| Formula | Symmetry | System | Theory | Result | experiment |
|---|---|---|---|---|---|
| monoclinic Al₄MoTi(100) surface | P2/m | 12.2 Å thick layer | DFT (PBE) | N(E) within ~0.2 eV of EF 0.544 states/eV per atom | - |
| monoclinic ordered TaW₀.₅Mo₀.₅N₂ | Cm | - | DFT (PBEsol) | formation enthalpy -0.52 eV per atom | - |
| monoclinic ordered W₀.₅Mo₀.₅Si₂ | P2 | neutral vacant molybdenum site (VMo) (site 1 of 3), pure-element reservoirs, 36-atom supercell | DFT (PBEsol) | E_f 3.03 eV | - |
| cubic Rh₂CuO₄ | Fd-3m | - | MACE-MPA-0 (machine-learned potential) | average volume per atom 11.4 Å³/atom | Rh2CuO4 (I41/amd): volume 10.76 Å³/atom (295 K, diffraction) |